NiHgF₆ [R3̄, No. 148], neutral Liᵢ, 32-atom cell by r2SCAN-L -> total spin moment m_s of the cell 1 Bohr magnetons, maximum site-projected spin moment 0.294 Bohr magnetons
InAl₅P₄Sb₂ [P3m1, No. 156], Ga_{Al} (site 1 of 5), 1 in 15 by optB88-vdW -> electronic DOS in a window of about ±0.4 eV centered on the Fermi energy 0.118 states/eV per atom
ordered Hg₀.₃₇₅Zn₀.₆₂₅S₀.₆₂₅Se₀.₃₇₅ [P3m1, No. 156], I_{Se} (next to 4 Hg), 1 in 9 by BEEF-vdW (remark: doubtful: the moment doesn't fit the electron count, so bands are partly filled on this k-mesh) -> total spin moment m_s of the cell 0.552 Bohr magnetons, maximum site-projected spin moment 0.029 Bohr magnetons
Cd9Hg6TeSe14 [Cm] by HSEsol -> theoretical largest energy gap near the Fermi level 0.622 eV, theoretical gap between the highest occupied and lowest unoccupied levels 0.622 eV
ThNpO2Se2 [Imma] by r2SCAN+SOC (remark: doubtful) -> electronic DOS in a window of about ±0.4 eV centered on the Fermi energy 0.158 states/eV per atom
ordered In₀.₂₅Ga₀.₇₅N [Pmm2, No. 25], neutral Ga_{In}, 32-atom cell, from the pure elements by DFT-HSE06 (remark: doubtful: it includes the strain energy of another functional's geometry) -> ΔE_f -1.3 eV
Ge3Si3N8 [P3], neutral N vacancy (site 6 of 8), 28-atom cell, from the pure elements by SevenNet-0+D3(BJ) (machine-learned potential) -> ΔE_f 5.5 eV
anti-ThCr2Si2-type La₂BiO₂, Ti_{La}, 1 in 10 by DFT-r2SCAN -> a 4.036 Å, lattice constant c 13.92 Å, average distance from the dopant site to its 4 nearest neighbors 1.936 Å, volume change per atom -4.124 %
CaIr₂Sn₂ [P4/nmm, No. 129], (110) slab, 4.4 Å film by DFT-HSE06 (remark: doubtful) -> electronic DOS in a window of about ±0.2 eV centered on the Fermi energy 0.296 states/eV per atom
Lu₂Au₂Sn [P4₂/mnm, No. 136], (101) slab, 10.5 Å film by DFT-HSE06 -> theoretical E_gap 0.0 eV
In4PAs2Sb [I-42m], Ti substituting for In, 1 in 16 by r2SCAN+rVV10 (remark: doubtful: it includes the strain energy of another functional's geometry) -> substitution energy E_sub 0.2 eV
La₃Pd [Cmcm, No. 63], neutral V_{Pd}, 24-atom cell, Pd-rich by OFR2 (remark: doubtful: it includes the strain energy of another functional's geometry) -> ΔE_f 2.0 eV
SrNbIr₂Al [I4̄m2, No. 119] by DFT-HSE06 -> electronic DOS in a window of about ±0.4 eV centered on the Fermi energy 0.648 states/eV per atom
ScZr₉Al₂ [P4/mmm, No. 123], neutral Alᵢ, 24-atom cell by DFT-PBEsol -> electronic DOS in a window of about ±0.4 eV centered on the Fermi energy 1.011 states/eV per atom
Pd₃Au₄Bi [I4/mmm, No. 139], neutral V_{Bi}, 32-atom cell by HISS -> electronic DOS in a window of about ±0.4 eV centered on the Fermi energy 0.293 states/eV per atom
Pt₂PdGe [Fmmm, No. 69] by MS-PBEl -> electronic DOS in a window of about ±0.4 eV centered on the Fermi energy 0.364 states/eV per atom
ScHf₂Al₉ [P4/mmm, No. 123], neutral Hf_{Al} (site 3 of 4), 24-atom cell, from the pure elements by r2SCAN+SOC (remark: doubtful: it includes the strain energy of another functional's geometry) -> ΔE_f 0.6 eV
Cu₂ZrS₃ [C2/m, No. 12], (110) slab, 10.9 Å film by DFT (LDA) -> theoretical minimum vertical band gap 0.865 eV
LaVN₂ [P3₁21, No. 152] by DFT-PBEsol (remark: without LO-TO splitting) -> ω_max(Γ) 774 cm^-1
Mg₂Zn₃S₂O₃ [P1, No. 1] by MACE-MPA-0+D3(BJ) (machine-learned potential) -> ΔE_f -1.6 eV atom⁻¹
YAuSi [P63mc], (11-20) surface, 10.6 Å film by DFT (LDA) -> electronic DOS in a window of about ±0.2 eV centered on the Fermi energy 0.384 states/eV per atom
perovskite SrFeO₃ by r2SCAN+rVV10 -> electronic DOS in a window of about ±0.4 eV centered on the Fermi energy 0.164 states/eV per atom, spin polarization near E_F 11.53 %, maximum site-projected spin moment 3.298 Bohr magnetons; vs expt.: ordered moment 2.96 μB (cubic perovskite, single crystal, for Fe, 2 K, single-crystal neutron diffraction)
Ta₆W₅Ru [Immm, No. 71], (001) slab, 6.8 Å film by DFT-r2SCAN -> nearest-neighbor distance averaged over all atoms 2.738 Å, slab thickness between the outermost nuclei 4.444 Å, smallest interatomic separation 2.731 Å
CaS₂C₂O₆F₆ [R3̄, No. 148], free-standing 2D crystal, 2 layers by DFT (LDA) -> ionization potential (IP) 7.8 eV
Sn₂O₃, free-standing 2D crystal by HSEsol -> electron affinity 3.1 eV
VIr₂Te₃Se₃ [Cm, No. 8] by DFT-HSE06 -> theoretical E_gap 0.0 eV
cubic spinel ZnGa₂O₄, Na_{Zn}, 1 in 8 by r2SCAN+D3(BJ)-ATM -> substitution energy E_sub 2.4 eV
KHgSe [C2/m, No. 12], (001) slab, 7.2 Å film by WC -> electron affinity 2.4 eV
BaAlGeF [P4/nmm, No. 129], (101) slab, 3.9 Å film by PET-OMat-S (machine-learned potential) -> E_surf 0.5 J m-2
Ta₃B₂ [P4/mbm, No. 127], W_{Ta} (12-fold site), 1 in 18 by r2SCAN+D3(BJ) -> electronic DOS in a window of about ±0.4 eV centered on the Fermi energy 0.235 states/eV per atom
Ca₆AuZn₅ [C2/m, No. 12], Al_{Zn} (next to 8 Ca), 1 in 15 by DFT-PBEsol -> a 5.108 Å, lattice parameter b 15.33 Å, lattice constant c 7.196 Å, average distance from the dopant site to its 8 nearest neighbors 3.161 Å, volume change per atom 0.308 %
rhombohedral LaAlO₃, W_{Al}, 1 in 8 by DFT-r2SCAN -> total spin moment m_s of the cell 3 Bohr magnetons